Formula	Space group	Theory	Mean atomic volume [Å^3/atom]	observed
RbGdS₂	No. 166	PBEsol	27	volume = 27.92 Å³/atom (293 K, diffraction)
Y₂AlGaO₆	No. 146	MACE-MPA-0 (machine-learned potential)	11	-
Mn₂CoO₃	No. 71	PBEsol	10	-
Bi3Se4	R-3m	PBE+D3(BJ)	28	volume = 29.67 Å³/atom (diffraction)
NbP2	C2/m	r2SCAN	16	-
Ti₂InC	No. 194	PET-OMAD-S (machine-learned potential)	15	-
In3PAsSb	Imm2	PBE	31	-
ScSbSe₂Te	No. 160	PET-OMAD-S+D3(BJ) (machine-learned potential)	25	-
CrWB₂	No. 38	LDA	9	-
ZrTi₃N₄	No. 12	GFN1-xTB (tight binding)	9	-
BiNbTe₃Se	No. 31	LDA	29	-
MgCdCl2Br2	Cm	PBE+D3(BJ)	26	-
TiGeSi	No. 43	PBEsol	15	-
Sn₂Sb₂SeTe₄	No. 8	PBEsol	31	-
HfSc2N3	Immm	PBEsol	11	-
rock-salt hafnium(IV) carbide	No. 225	r2SCAN+SOC	12	-